Calculated properties

Measurements on CsSnCl3 (Pm-3m) find a = 5.589 Å (powder XRD). With GGA-PBEsol, we obtain for cubic perovskite CsSnCl₃ a cell parameter a of 5.516 angstrom.
Calculations on gamma-CsPbI₃ (Pnma) with HSEsol yield a calculated direct band gap of 2.16 eV.
Calculations on Cr2GaC (P63/mmc) with HSE06+D3 yield an E_form of -0.02 eV atom⁻¹.
With revTPSS, we obtain for delafossite CoPdO₂ (R3̄m) a G_iso of 84.9 GPa, an effective isotropic Young modulus Y of 226 GPa, a Poisson coefficient ν in the isotropic approximation of 0.333, a stiffness matrix element C11 of 329 GPa, a stiffness matrix element C12 of 132 GPa and a stiffness matrix element C13 of 151 GPa.
Experimentally, TlMnCl3 (phase not stated) has an ordered moment of 4.7 μB (for Mn, 77 K). Calculations on cubic TlMnCl₃ with rev-vdW-DF2 yield a spin contribution to the Mn magnetic moment of 4.20 μB.
Experiment gives SrC2 (I4/mmm) a volume of 19.09 Å³/atom (diffraction). With r2SCAN+rVV10, we obtain for CaC2-type SrC₂ a V/N of 18.8 A^3/atom.
In the lab, RbCoF3 (phase not stated) shows an ordered moment of 3 μB (for Co, 4.2 K). With r²SCAN, we obtain for perovskite RbCoF₃ a spin contribution to the Co magnetic moment of 2.60 μB.
When PdCrO2 (R-3m) is measured, a = 2.923, c = 18.093 Å (delafossite, 300 K, hexagonal setting, synchrotron X-ray powder diffraction). Calculations on PdCrO₂ delafossite with PBE+D3 yield a cell parameter a of 2.891 angstrom and a c of 18.309 angstrom.
With HSE06+D3, we obtain for delta-Er₂S₃ (P2₁/m) an E_form of -2.40 eV atom⁻¹.
Experimentally, La2Zr2O7 (Fd-3m) has a volume of 14.35 Å³/atom (diffraction). With r2SCAN+D4, we obtain for pyrochlore-type La₂Zr₂O₇ a V/N of 14.3 A^3/atom.
Calculations on orthorhombic OsB₂ with vdW-DF2 yield a stiffness matrix element C33 of 633 GPa, a stiffness matrix element C44 of 155 GPa and a stiffness matrix element C66 of 175 GPa.
Calculations on TiS₃ (P2₁/m) with PBE+D3 yield an E_form of -1.05 eV atom⁻¹.